Mo₄Re (No. 12), +0.5% isotropic strain within the (001) plane
functional: DFT (PBEsol)
cell parameter a: 12.92 Å
lattice parameter b: 4.431 Å
c: 2.694 Å
volumetric mass density: 12.40 g/cm^3
average nearest-neighbor distance: 2.688 Å
shortest Mo–neighbor distance in the first coordination shell: 2.679 Å

In2YAlN4 (P3m1), +0.75% biaxial strain in the (0001) plane
functional: DFT (PBE)
cell parameter a: 3.554 Å
c: 11.23 Å
volumetric mass density: 5.429 g/cm^3
average nearest-neighbor distance: 2.089 Å
shortest In–neighbor distance in the first coordination shell: 2.169 Å
longest center-to-vertex distance in the In coordination polyhedron: 2.217 Å

ordered Mg₀.₅Zn₀.₅SnO₃ (No. 146), -0.75% isotropic strain within the (0001) plane
functional: DFT (PBEsol)
cell parameter a: 5.250 Å
c: 14.18 Å
volumetric mass density: 6.227 g/cm^3
average nearest-neighbor distance: 2.029 Å
shortest Sn–neighbor distance in the first coordination shell: 2.026 Å
longest center-to-vertex distance in the Sn coordination polyhedron: 2.142 Å

ZrMo₃Fe₃Si₆ (No. 35), at p = 5 GPa
functional: DFT (PBE)
remark: not the ground state
cell parameter a: 5.061 Å
lattice parameter b: 8.947 Å
c: 8.065 Å
volumetric mass density: 6.503 g/cm^3
average nearest-neighbor distance: 2.490 Å
shortest Fe–neighbor distance in the first coordination shell: 2.443 Å

SrPbF₄ (No. 166), +1% isotropic strain within the (0001) plane
functional: DFT (PBE)
cell parameter a: 4.239 Å
c: 20.31 Å
volumetric mass density: 5.845 g/cm^3
average nearest-neighbor distance: 2.549 Å
shortest Sr–neighbor distance in the first coordination shell: 2.521 Å
longest center-to-vertex distance in the Sr coordination polyhedron: 2.575 Å

Na2Ca2V3O10 (I4/mmm)
functional: PBE+U
cell parameter a: 3.797 Å
c: 27.42 Å

ordered Mg₀.₂₅Cd₀.₇₅Te (No. 6)
functional: DFT (PBEsol)
cell parameter a: 7.497 Å
lattice parameter b: 4.582 Å
c: 7.925 Å
volumetric mass density: 5.318 g/cm^3
average nearest-neighbor distance: 2.799 Å

ordered Sn₀.₁₂₅Si₀.₈₇₅ (No. 156)
functional: DFT (r2SCAN)
cell parameter a: 3.930 Å
c: 12.99 Å
volumetric mass density: 3.014 g/cm^3
average nearest-neighbor distance: 2.383 Å
shortest Si–neighbor distance in the first coordination shell: 2.354 Å
longest center-to-vertex distance in the Si coordination polyhedron: 2.587 Å

AlB2-type YB2 (P6/mmm), +2.4% biaxial strain in the (0001) plane
functional: DFT (PBE)
cell parameter a: 3.371 Å
c: 3.813 Å
volumetric mass density: 4.889 g/cm^3
average nearest-neighbor distance: 2.206 Å
shortest Y–neighbor distance in the first coordination shell: 2.725 Å
longest center-to-vertex distance in the Y coordination polyhedron: 2.725 Å
measured: unstrained YB2 (AlB2 type, P6/mmm): density = 5.07 g/cm³ (calculated from lattice constants, X-ray density); unstrained YB2 (hexagonal, P6/mmm): a = 3.298, c = 3.843 Å

In₂AlP₂Sb (No. 44), uniaxially strained by +1% along [001]
functional: DFT (r2SCAN)
cell parameter a: 4.189 Å
lattice parameter b: 4.236 Å
c: 18.15 Å
volumetric mass density: 4.540 g/cm^3
average nearest-neighbor distance: 2.538 Å
shortest Al–neighbor distance in the first coordination shell: 2.442 Å

Nb₂O₅ (No. 11), uniaxially strained by -1.2% along [100]
functional: PBE+D3(BJ)
cell parameter a: 6.606 Å
lattice parameter b: 3.814 Å
c: 7.079 Å
volumetric mass density: 4.949 g/cm^3
average nearest-neighbor distance: 1.844 Å
shortest O–neighbor distance in the first coordination shell: 1.716 Å
measured: unstrained Nb2O5 (phase not stated): density = 4.5 g/cm³

R8 Si (No. 148), +0.5% isotropic strain within the (0001) plane
functional: DFT (PBEsol)
cell parameter a: 9.415 Å
c: 5.588 Å
volumetric mass density: 2.609 g/cm^3
average nearest-neighbor distance: 2.364 Å
shortest Si–neighbor distance in the first coordination shell: 2.363 Å
longest center-to-vertex distance in the Si coordination polyhedron: 2.421 Å
measured: unstrained Si (diamond, Fd-3m): density = 2.329 g/cm³ (300 K)

low-temperature 4H-SrMnO₃
functional: DFT (PBEsol)
remark: not the ground state
cell parameter a: 5.436 Å
lattice parameter b: 9.375 Å
c: 9.073 Å
volumetric mass density: 5.474 g/cm^3
average nearest-neighbor distance: 1.994 Å
shortest O–neighbor distance in the first coordination shell: 1.848 Å
measured: a = 5.444, b = 9.421, c = 9.063 Å (4-layer polytype, powder, 100 K, combined neutron and synchrotron X-ray Rietveld refinement, on the paper's own axes)

LaYB₆C₆ (No. 160), +2% isotropic strain within the (0001) plane
functional: DFT (PBEsol)
cell parameter a: 6.256 Å
c: 12.20 Å
volumetric mass density: 4.393 g/cm^3
average nearest-neighbor distance: 1.673 Å
shortest C–neighbor distance in the first coordination shell: 1.516 Å
longest center-to-vertex distance in the C coordination polyhedron: 1.609 Å

WSiC₂ (No. 8), uniaxially strained by +0.5% along [100]
functional: DFT (r2SCAN)
cell parameter a: 27.05 Å
lattice parameter b: 3.082 Å
c: 5.592 Å
volumetric mass density: 8.419 g/cm^3
average nearest-neighbor distance: 1.921 Å
shortest C–neighbor distance in the first coordination shell: 1.829 Å

AgInPBr (P2/m), at 3 GPa
functional: DFT (PBEsol)
cell parameter a: 6.771 Å
lattice parameter b: 3.838 Å
c: 9.599 Å
volumetric mass density: 6.671 g/cm^3
average nearest-neighbor distance: 2.628 Å
shortest Br–neighbor distance in the first coordination shell: 2.730 Å

Ni₃Cu₃Sn₂ (No. 38), -1.5% isotropic strain within the (001) plane
functional: DFT (PBEsol)
cell parameter a: 4.182 Å
lattice parameter b: 5.275 Å
c: 9.340 Å
volumetric mass density: 9.736 g/cm^3
average nearest-neighbor distance: 2.537 Å
shortest Sn–neighbor distance in the first coordination shell: 2.592 Å

V6Co16Ge7 (Fm-3m)
functional: DFT (PBE)
cell parameter a: 11.18 Å

ordered Ga₀.₄Al₀.₆P₀.₆As₀.₄ (No. 160), uniaxially strained by +1.5% along [0001]
functional: DFT (PBE)
cell parameter a: 3.947 Å
c: 49.21 Å
volumetric mass density: 3.474 g/cm^3
average nearest-neighbor distance: 2.421 Å
shortest As–neighbor distance in the first coordination shell: 2.447 Å
longest center-to-vertex distance in the As coordination polyhedron: 2.508 Å

Zr₂N₂O (No. 11), -1.5% isotropic strain within the (001) plane
functional: DFT (PBE)
cell parameter a: 4.257 Å
lattice parameter b: 3.425 Å
c: 8.847 Å
volumetric mass density: 5.915 g/cm^3
average nearest-neighbor distance: 2.076 Å
shortest Zr–neighbor distance in the first coordination shell: 2.007 Å

RhAuRuAl (Pmmm), at 9 GPa
functional: DFT (PBEsol)
cell parameter a: 3.180 Å
lattice parameter b: 4.143 Å
c: 4.192 Å
volumetric mass density: 12.86 g/cm^3
average nearest-neighbor distance: 2.612 Å
Rh-site bond length averaged over the 12 nearest neighbours: 2.730 Å

ordered Ta₀.₅Nb₀.₅SSe, 2D sheet
functional: DFT (PBE)
cell parameter a: 3.407 Å
lattice parameter b: 5.927 Å
average nearest-neighbor distance: 2.514 Å
thickness t measured between outermost atomic centres: 3.329 Å

BN (No. 42), uniaxially strained by +2.4% along [100]
functional: rev-vdW-DF2
cell parameter a: 2.573 Å
lattice parameter b: 6.533 Å
c: 4.322 Å
volumetric mass density: 2.269 g/cm^3
average nearest-neighbor distance: 1.449 Å
shortest N–neighbor distance in the first coordination shell: 1.449 Å
measured: unstrained BN (zincblende, F-43m): density = 3.49 g/cm³ (ceramic, sintered compact)

LaMnFeGe₂ (No. 119), uniaxially strained by +1.5% along [110]
functional: DFT (PBE)
remark: doubtful
cell parameter a: 4.160 Å
c: 10.55 Å
volumetric mass density: 7.186 g/cm^3
average nearest-neighbor distance: 2.594 Å
shortest Ge–neighbor distance in the first coordination shell: 2.434 Å
longest center-to-vertex distance in the Ge coordination polyhedron: 2.434 Å